First-principles data

crystal  space group  case  measured  theory  remark  result
Mn5O8  C2/m  -1.2% uniaxial deformation along [010]  Mn5O8 (C2/m): a = 10.325 Å (9 K, neutron powder diffraction, on the paper's own axes); unstrained Mn5O8 (monoclinic, C2/m): density = 4.85 g/cm³ (293 K)  GGA-PBEsol  doubtful: this method may have relaxed the cell to another structure than the given one  lattice constant a 9.599 Å; lattice constant b 5.590 Å; lattice constant c 4.872 Å; density 5.183 g/cm³; mean distance to the nearest neighbour 1.883 Å; shortest distance from O to its first shell of neighbours 1.854 Å
FeNbAs2Cl2  P-6m2  -  -  PBE+D3(BJ)  -  lattice constant a 3.088 Å; lattice constant c 13.02 Å; density 5.709 g/cm³; mean distance to the nearest neighbour 2.465 Å; shortest distance from As to its first shell of neighbours 2.407 Å; longest distance from As to its first shell of neighbours 2.407 Å
Mg2TmMn9  P6_3/mmc  -  -  GGA-PBE  -  lattice constant a 5.055 Å; lattice constant c 15.49 Å
rock-salt titanium(III) nitride  Fm-3m  -  a = 4.23 Å, density = 5.43 g/cm³ (theoretical density)  GGA-PBEsol  -  lattice constant a 4.204 Å; density 5.530 g/cm³; mean distance to the nearest neighbour 2.102 Å
ordered Ge0.25Si0.75  P2/m  -1% uniaxial deformation along [100]  -  GGA-PBE  -  lattice constant a 6.380 Å; lattice constant b 3.914 Å; lattice constant c 6.760 Å; density 3.087 g/cm³; mean distance to the nearest neighbour 2.373 Å; shortest distance from Si to its first shell of neighbours 2.341 Å
K5AgS3  P-62m  (0001) biaxial strain, ε = +1%  -  GGA-PBE  -  lattice constant a 8.663 Å; lattice constant c 4.735 Å; density 2.156 g/cm³; mean distance to the nearest neighbour 2.913 Å; shortest distance from S to its first shell of neighbours 2.538 Å; longest distance from S to its first shell of neighbours 2.538 Å
GaB3N4  Imm2  external pressure of 3 GPa  -  r2SCAN+rVV10  -  lattice constant a 2.637 Å; lattice constant b 12.42 Å; lattice constant c 4.733 Å; density 3.389 g/cm³; mean distance to the nearest neighbour 1.498 Å
ordered CdS0.5Se0.5  P-4m2  (001) biaxial strain, ε = +3%  -  GGA-PBEsol  -  lattice constant a 4.341 Å; lattice constant c 5.687 Å; density 5.203 g/cm³; mean distance to the nearest neighbour 2.575 Å; shortest distance from S to its first shell of neighbours 2.555 Å; longest distance from S to its first shell of neighbours 2.555 Å
CrMoN2  P6_3/mmc  -  -  GGA-PBE  doubtful  lattice constant a 2.771 Å; lattice constant c 10.94 Å; density 8.029 g/cm³; mean distance to the nearest neighbour 2.071 Å
NaAg2  Fd-3m  -  a = 7.91 Å (MgCu2 type)  GGA-PBEsol  -  lattice constant a 7.847 Å; density 6.562 g/cm³; mean distance to the nearest neighbour 2.934 Å
HfNb3O8  Cmmm  +1.6% uniaxial deformation along [100]  -  GGA-PBEsol  -  lattice constant a 6.934 Å; lattice constant b 6.923 Å; lattice constant c 5.980 Å; density 6.769 g/cm³; mean distance to the nearest neighbour 2.039 Å; shortest distance from Nb to its first shell of neighbours 2.023 Å
La2Au4CdGe  R-3m  -  -  GGA-PBEsol  -  lattice constant a 4.785 Å; lattice constant c 26.79 Å; density 11.73 g/cm³; mean distance to the nearest neighbour 2.929 Å; shortest distance from Au to its first shell of neighbours 2.874 Å; longest distance from Au to its first shell of neighbours 3.567 Å
Ga3P2Sb  P3m1  (0001) biaxial strain, ε = -1%  -  r²SCAN  -  lattice constant a 3.973 Å; lattice constant c 9.914 Å; density 4.815 g/cm³; mean distance to the nearest neighbour 2.395 Å; shortest distance from Ga to its first shell of neighbours 2.344 Å; longest distance from Ga to its first shell of neighbours 2.641 Å
SnReS2Se2  P3m1  +0.5% biaxial strain in the (0001) plane  -  PBE+D3(BJ)  -  lattice constant a 3.507 Å; lattice constant c 11.86 Å; density 6.925 g/cm³; mean distance to the nearest neighbour 2.550 Å; shortest distance from Se to its first shell of neighbours 2.553 Å; longest distance from Se to its first shell of neighbours 2.704 Å
CdZnSeTe  R3m  -  -  GGA-PBE  -  lattice constant a 4.377 Å; lattice constant c 21.40 Å; density 5.392 g/cm³; mean distance to the nearest neighbour 2.581 Å
SrCd  Pm-3m  -  a = 4.003 Å (cubic)  GGA-PBE  -  lattice constant a 4.065 Å; density 4.944 g/cm³; mean distance to the nearest neighbour 3.521 Å